Calculated properties

Measurements on S (native sulfur, Fddd) find a band gap of 2.6 eV (approximate). According to DFT (PBE), S (space group P3₁21) has a calculated largest gap near E_F of 2.423 eV and a calculated E_gap (HOMO-LUMO) of 2.423 eV.
At the GFN1-xTB (tight binding) level, C6 Pb1 Si5 (space group Cm) shows a calculated largest gap near E_F of 1.590 eV and a calculated E_gap (HOMO-LUMO) of 1.590 eV.
As measured, undoped Ga1 In1 S3 (P61) has a band gap of 2.73 eV (imaging spectroscopic ellipsometry). At the DFT (PBE) level, a substitutional Al impurity at the Ga site (Al_Ga) in Ga1 In1 S3 (space group R32) (sublattice concentration 1/6) shows a calculated largest gap near E_F of 0.430 eV.
In the lab, undoped BiB3O6 (C2) shows a band gap of 4.55 eV (single crystal). According to PBE0, a substitutional Sn impurity at the B site (Sn_B) (3-fold site) in alpha-BiB₃O₆ (space group C2) (sublattice concentration 1/12) (remark: doubtful) has a calculated largest gap near E_F of 2.652 eV.
At the DFT (PBEsol) level, a substitutional Se impurity at the Bi site (Se_Bi) in Ba1 Bi2 Mg2 (space group P3̄m1) (sublattice concentration 1/12) shows a calculated largest gap near E_F of 0.450 eV and a calculated E_gap (HOMO-LUMO) of 0.000 eV.
At the HSE06@PBE level, C8 Si7 Sn1 (space group Cm) shows a calculated largest gap near E_F of 2.551 eV and a calculated E_gap (HOMO-LUMO) of 2.551 eV.
At the HSEsol level, neutral interstitial H (Hᵢ) in Cu3 P1 S4 (space group Pmn2₁) (32 atoms per supercell) (remark: doubtful: the run may have ended in a false, metastable or unconverged electronic or spin state) shows a calculated largest gap near E_F of 0.896 eV, a calculated E_gap (HOMO-LUMO) of 0.000 eV, a total spin moment per cell of 0.253 Bohr magnetons and a largest single-site spin moment (m_max) of 0.039 Bohr magnetons.
At the HSEsol level, Ti substituting for Bi in a sheet of BiBr3 (12.5% Ti) (remark: doubtful) shows a calculated largest gap near E_F of 2.488 eV.
When undoped SiC (24-layer polytype, R3m) is measured, the band gap is 2.73 eV (optical). At the GFN1-xTB (tight binding) level, a substitutional Al impurity at the Si site (Al_Si) (site 3 of 8) in 24R-SiC (4.17% Al substitution) shows a calculated largest gap near E_F of 1.895 eV and a calculated E_gap (HOMO-LUMO) of 0.000 eV.
At the PBE0@PBE level, WMo3Se2Te6 (space group P3m1) shows a calculated largest gap near E_F of 1.601 eV and a calculated E_gap (HOMO-LUMO) of 1.601 eV.
Experimentally, undoped BaZrO3 (perovskite, Pm-3m) has a band gap of 5.0 eV (powder, optical spectroscopy). According to DFT-LDA, N substituting for O (site 1 of 2) in BaZrO3 (space group I4/mcm) (1 in 18) has a calculated largest gap near E_F of 2.088 eV and a calculated E_gap (HOMO-LUMO) of 0.000 eV.
According to HSE06 hybrid DFT, InAl5P6 (space group P3m1) has a calculated largest gap near E_F of 2.089 eV and a calculated E_gap (HOMO-LUMO) of 2.089 eV.
At the DFT (PBE) level, Al2 Ba1 O6 Ti1 (space group R3̄) shows a calculated largest gap near E_F of 3.224 eV and a calculated E_gap (HOMO-LUMO) of 3.224 eV.
Experimentally, undoped O2 Zr1 (tetragonal, P42/nmc) has a band gap of 5.8 eV. According to r2SCAN meta-GGA, a neutral O monovacancy (V_O) in O2 Zr1 (space group P4₂/nmc) (48 atoms per supercell) has a calculated largest gap near E_F of 2.815 eV and a calculated E_gap (HOMO-LUMO) of 1.434 eV.
At the DFT (PBEsol) level, Cd1 Mg1 O3 Zn1 (space group P3m1) shows a calculated largest gap near E_F of 0.207 eV and a calculated E_gap (HOMO-LUMO) of 0.207 eV.
At the DFT (PBE) level, a substitutional C impurity at the N site (C_N) (site 4 of 4) in Ge3 N8 Si3 (space group Imm2) (sublattice concentration 1/16) shows a calculated largest gap near E_F of 1.294 eV and a calculated E_gap (HOMO-LUMO) of 0.000 eV.
According to PBE+U, a neutral O vacancy in KCoO2 (space group I-4) (32-atom cell) (remark: doubtful) has a calculated largest gap near E_F of 0.550 eV and a calculated E_gap (HOMO-LUMO) of 0.459 eV.
At the DFT (PBEsol) level, a neutral Si-on-Ge antisite defect (Si_Ge) (6-fold site) in Ge4 N8 Si1 Sn1 (space group C2/m) (28 atoms per supercell) shows a calculated largest gap near E_F of 1.478 eV and a calculated E_gap (HOMO-LUMO) of 1.478 eV.
According to HSE06@PBE, a substitutional As impurity at the Bi site (As_Bi) in a sheet of Bi1 I2 La1 O2 (sublattice concentration 1/4) has a calculated largest gap near E_F of 3.064 eV and a calculated E_gap (HOMO-LUMO) of 3.064 eV.
According to HSE06@PBE, a neutral S monovacancy (V_S) (site 2 of 2) in S3 Se1 Sn2 (space group Ima2) (24 atoms per supercell) has a calculated largest gap near E_F of 1.016 eV and a calculated E_gap (HOMO-LUMO) of 1.016 eV.
In experiments on undoped SiO2 (quartz, P3121), the band gap is 9.0 eV (approximate). According to DFT (PBE), N substituting for O in alpha-quartz SiO2 (space group P3221) (16.7% N) has a calculated largest gap near E_F of 4.107 eV and a calculated E_gap (HOMO-LUMO) of 0.672 eV.
When undoped B1 N1 (P-6m2) is measured, the optical gap is 6.04 eV (deep-UV cryogenic micro-photoluminescence of the exciton). At the HSE06@PBE level, a substitutional C impurity at the N site (C_N) (site 1 of 2) in B1 N1 (space group P6̄m2) (sublattice concentration 1/18) shows a calculated largest gap near E_F of 3.212 eV, a calculated E_gap (HOMO-LUMO) of 1.593 eV and a largest single-site spin moment (m_max) of 0.177 Bohr magnetons.
At the PBE+D2 level, ScB7N8 (space group Cm) shows a calculated largest gap near E_F of 1.080 eV and a calculated E_gap (HOMO-LUMO) of 1.080 eV.
At the HSE06 hybrid DFT level, N substituting for O (site 3 of 3) in Sn3GeO8 (space group Immm) (1 in 16) shows a calculated largest gap near E_F of 2.795 eV, a calculated E_gap (HOMO-LUMO) of 2.795 eV and a largest single-site spin moment (m_max) of 0.621 Bohr magnetons.